Computed values

## Bi2CdTe4 [R-3m, rhombohedral]
optB86b-vdW results
calculated band gap E_g: 0.34 eV

## Ta3Ge [I-4]
r2SCAN meta-GGA results
calculated band gap E_g: 0.00 eV
lab value: Ta3Ge (A15 (Cr3Si type), Pm-3n): band gap 0 eV (a metal, no gap)

## C2O2Tl [C2/m, monoclinic]
DD-r²SCANH with spin-orbit coupling results
calculated band gap E_g: 4.05 eV

## AgF6P [R-3, rhombohedral]
r²SCAN+rVV10 results
calculated band gap E_g: 3.95 eV

## NaS2Sc [R3m, rhombohedral]
r²SCAN+rVV10 results
calculated band gap E_g: 2.04 eV

## TlSe-type GaInSe2 [I4/mcm, tetragonal]
HSE06 hybrid DFT results
calculated band gap E_g: 0.11 eV

## Br5Cl [C2, monoclinic]
r²SCAN+D4 results
calculated band gap E_g: 1.39 eV

## AsCa3N [Pm-3m, cubic]
HSE06 hybrid DFT results
calculated band gap E_g: 1.50 eV

## AlBaNbO6Pb [F-43m, cubic]
r2SCAN meta-GGA results
calculated band gap E_g: 3.37 eV

## Cl4FHfIn [C2/m, monoclinic]
r²SCAN+rVV10 results
calculated band gap E_g: 2.90 eV

## Cl5Rb [I4/mmm, tetragonal]
G0W0 with spin-orbit coupling results
calculated band gap E_g: 4.08 eV

## F3OSb [P42/mnm, tetragonal]
HSE06 hybrid DFT results
calculated band gap E_g: 4.17 eV

## Cl6PbSn2 [P212121, orthorhombic]
HSE06 hybrid DFT results
calculated band gap E_g: 4.02 eV

## LaP3Zn3 [P63/mmc, hexagonal]
r2SCAN meta-GGA results
calculated band gap E_g: 0.37 eV
lab value: band gap 0.4 eV (hexagonal ScAl3C3-type, powder, UV-Vis diffuse reflectance)

## CaCu2O2 [I41/amd, tetragonal]
HSE06 hybrid DFT results
calculated band gap E_g: 2.75 eV

## K2Sb2B2O7 [P-3m1]
r²SCAN+rVV10 results
calculated band gap E_g: 3.11 eV

## Br3IrY3 [P21/m, monoclinic]
r²SCAN+rVV10 results
calculated band gap E_g: 0.00 eV

## AlBeHTh [P3m1, trigonal]
r2SCAN meta-GGA results
calculated band gap E_g: 0.00 eV

## cubic CaCl3K
HSE06 hybrid DFT results
calculated band gap E_g: 6.05 eV

## BK2NaP2 [Immm, orthorhombic]
DD-RSH-CAM results
calculated band gap E_g: 2.40 eV

## KSeTl [P4/nmm, tetragonal]
r2SCAN meta-GGA results
calculated band gap E_g: 2.01 eV

## K8Li6Be6GeF30 [P3]
r²SCAN+rVV10 results
calculated band gap E_g: 7.26 eV

## antifluorite CMg2
r2SCAN meta-GGA results
calculated band gap E_g: 1.11 eV

## Ni4SiYb [Cmmm, orthorhombic]
GGA-PBE results
calculated band gap E_g: 0.00 eV